{"formula": "ζ′-Au5Sn", "sg": "No. 155", "case": "Zn on the Sn site, 1 out of 4", "xc": "PBE", "remark": "doubtful", "electronic DOS in a window of about ±0.4 eV centered on the Fermi energy [states/eV per atom]": 0.307}
{"formula": "InN", "sg": "No. 216", "case": "(110) surface, film 16.1 angstroms in thickness", "xc": "TPSS", "remark": "doubtful: it includes the strain energy of another functional's geometry", "specific surface energy [J/m2]": 1.3}
{"formula": "Al2AsO8P", "sg": "No. 82", "xc": "PBEsol", "formation energy [eV per atom]": -2.4}
{"formula": "rutile O2Ti", "sg": "No. 136", "case": "(110) surface, film 12.9 angstroms in thickness", "xc": "LDA", "valence band maximum below the vacuum level [eV]": 7.7, "observed": "ionisation energy = 8 eV ((110) face)"}
{"formula": "N4OSTi4", "sg": "No. 8", "xc": "PBE", "remark": "doubtful: the cell and its end members may not have kept one structure", "energy relative to the composition-weighted average of Ti2N2O and Ti2N2S in their Cmc21 forms [meV/atom]": 4.836}
{"formula": "CdO6Zn5", "sg": "No. 156", "case": "neutral O vacancy (site 1 of 6), 36-atom simulation cell, with respect to the elemental phases", "xc": "PBE", "remark": "doubtful", "E_form [eV]": 3.3}
{"formula": "cubic GaMo4S8", "xc": "HSE06", "maximum atom-resolved spin moment [μB]": 0.180}
{"formula": "BeCdSeTe", "sg": "No. 156", "case": "(11-20) surface, film 6.2 angstroms in thickness", "xc": "PBE+D3(BJ)", "valence band maximum below the vacuum level [eV]": 5.7}